PbTe (P63/mmc), +1% uniaxial strain along [0001]
functional: HSE06 hybrid DFT
volume: 35 Å³/atom
experimental value: unstrained PbTe (Fm-3m): volume 33.36 Å³/atom (120 K, diffraction)

cubic germanium(II) telluride
functional: PET-OMat-S (machine-learned potential)
volume: 27 Å³/atom
experimental value: volume 27.27 Å³/atom (diffraction)

K5CuAs2 (R-3m)
functional: MACE-MPA-0 (machine-learned potential)
volume: 31 Å³/atom
experimental value: K5CuAs2 (P63/mmc): volume 29.38 Å³/atom (diffraction)

orthorhombic CdAl2O4 (cadmium aluminum oxide) (Imma, #74), (001) biaxial strain, ε = +4.5%
functional: MACE-MPA-0 (machine-learned potential)
volume: 11 Å³/atom

stannite Cu2ZnGeSe4 (I-42m), +2% biaxial strain in the (100) plane
functional: HSE06 hybrid DFT
volume: 22 Å³/atom
experimental value: unstrained Cu2ZnGeSe4 (I-42m): volume 21.73 Å³/atom (diffraction)

monoclinic Ti6C3N2 (C2/m, #12), (010) biaxial strain, ε = -3%
functional: SevenNet-l3i5 (machine-learned potential)
volume: 10 Å³/atom

CaRuPb2O6 (R-3), R-3 order with 50% unlike pairs
functional: MACE-MPA-0 (machine-learned potential)
volume: 15 Å³/atom

tetragonal AuNiP (P4/nmm, #129)
functional: DFT-LDA
volume: 14 Å³/atom